Task: estimate the LDA result for HgGaAlTe4 (C2).
Answer: electron band mass 0.11 m_0

Task: estimate the PBE result for a neutral oxygen interstitial defect (O(i)) in ordered Hf0.5Ti0.5Se2 (#164) (24 atoms per supercell).
Answer: density of electronic states g(E) within roughly 0.4 eV on either side of the Fermi level 0.156 states/eV per atom

Task: estimate the PBE result for a (10-10)-oriented surface of Cr1 S2 Ti1 (#164) (slab thickness = 8.8 Å).
Answer: density of electronic states g(E) within roughly 0.2 eV on either side of the Fermi level 0.596 states/eV per atom, degree of spin polarisation around EF -26.74 % and maximum local spin moment 3.105 Bohr magnetons

Q: What does PBE+D3(BJ) give for a sheet of 3R-MoS2 (R3m) (5 layers) (remark: doubtful)?
A: The ionization energy is 5.32 eV.
As measured, MoS2 (2H monolayer, P63/mmc) has an ionisation energy of 6.02 eV (monolayer, UPS).

Task: estimate the r2SCAN result for the neutral hafnium self-interstitial (Hf(i)) in Hf1 N2 V1 (#187) (32 atoms per supercell) (remark: doubtful: a missing or small moment may come from starting with too little spin, or none).
Answer: density of electronic states g(E) within roughly 0.4 eV on either side of the Fermi level 0.584 states/eV per atom

Task: estimate the vdW-DF-C09 result for antimony on the tin site (SbSn) in 2H-SnS2 (#164) (1-in-18 doping, with -1.6% equibiaxial strain parallel to (0001)).
Answer: calculated largest eigenvalue gap in the neighborhood of the Fermi level 0.846 eV and calculated energy separation between the highest filled and lowest empty states 0.000 eV
In the lab, undoped SnS2 (hexagonal, P-3m1) shows a band gap of 2.3 eV.

Task: estimate the PBE result for a (10-10)-oriented surface of ordered Hf0.5Zr0.5C (#166) (slab thickness = 3.8 Å).
Answer: surface energy 2.72 J/m^2

Q: What does PBE give for Sn3Si2Ge5 (R3m) (remark: doubtful: it includes the strain energy of another functional's geometry)?
A: The formation enthalpy is 0.10 eV/atom.

Task: estimate the PBE result for Mn1 S1 (#36).
Answer: a 3.902 Å, unit cell dimension b 6.628 Å and lattice parameter c 6.400 Å

Q: What does optB88-vdW give for bismuth on the titanium site (BiTi) in a sheet of Se2 Ti1 (x_Bi = 8.33%)?
A: The work function is 5.62 eV.

Task: estimate the PET-OMat-S (machine-learned potential) result for a (11-20)-oriented surface of C1 Ge1 Pb1 Si1 (#156) (slab thickness = 5.7 Å).
Answer: surface energy 0.76 J/m^2

Task: estimate the PBEsol result for a (100)-oriented surface of cristobalite-type GeO2 (#92) (slab thickness = 9.9 Å).
Answer: ionization energy 8.28 eV

Q: What does LDA give for a neutral gallium vacancy (VGa) (site 1 of 3) in ordered In0.5Ga0.5N (#156) (36 atoms per supercell) (remark: doubtful: the moment doesn't fit the electron count, so bands are partly filled on this k-mesh)?
A: The total spin moment per cell is 2.701 Bohr magnetons and the maximum local spin moment is 0.440 Bohr magnetons.

Q: What does WC give for a (010)-oriented surface of lautite (CuAsS) (#62) (slab thickness = 5.6 Å)?
A: The E_vac − E_CBM is 4.00 eV.

Q: What does PBE give for Pd2GeSi (P21)?
A: The a is 4.963 Å, the unit cell dimension b is 4.722 Å, the lattice parameter c is 5.419 Å, the density is 8.249 g/cc, the nearest-neighbor distance averaged over all atoms is 2.501 Å and the cell angle beta (conventional cell) is 96.35 deg.

Q: What does PBE give for a film with its surfaces parallel to the (110) planes of ordered Mg0.5Zn0.5O (thickness ≈ 8 Å, indexed as {100} in the underlying cubic cell)?
A: The ionization energy is 4.47 eV.

Task: estimate the RPBE result for Mo1 O9 Te1 W1 (#38).
Answer: calculated energy band gap 0.78 eV

Task: estimate the PET-MAD-S 1.6+D3(BJ) (machine-learned potential) result for Hf2 Se6 Zr1 (#12).
Answer: formation enthalpy -1.56 eV/atom

Task: estimate the revPBE result for Al2 Ga1 O6 Sc1 (#8).
Answer: calculated energy band gap 3.89 eV

Task: estimate the PBE result for a two-dimensional (2D) nanosheet of O6 Pb2 S1 Se1 (remark: doubtful).
Answer: ionization energy 5.78 eV

Task: estimate the PBEsol result for the (010) surface of TiIrO4 (P21/c) (4.8 Å film).
Answer: work function 6.17 eV

Q: What does PBE0 give for a neutral indium vacancy (VIn) (site 1 of 2) in ordered Sc0.25In0.5Ga0.25N (#156) (32 atoms per supercell) (remark: doubtful)?
A: The calculated largest eigenvalue gap in the neighborhood of the Fermi level is 0.983 eV.

Task: estimate the optB88-vdW result for a (001)-oriented surface of As2 Ba1 Ni2 (#12) (slab thickness = 3.9 Å).
Answer: surface energy 0.77 J/m^2

Task: estimate the MACE-MPA-0 (machine-learned potential) result for Al2 S3 (#167).
Answer: bulk modulus 99 GPa